Simulation summary

compound; space group; case; method; result; observed
nitrogen dioxide; P-1; at 8 GPa; optB86b-vdW; mean atomic volume 9.8 A^3/atom; NO2 (P21/c) at ambient pressure: volume = 13.54 Å³/atom (228 K, diffraction)
Ca1 La2 O6 Ti1; C2/m; -; HSE06; average Ca-site bond length (6 nearest neighbors) 2.286 Å; -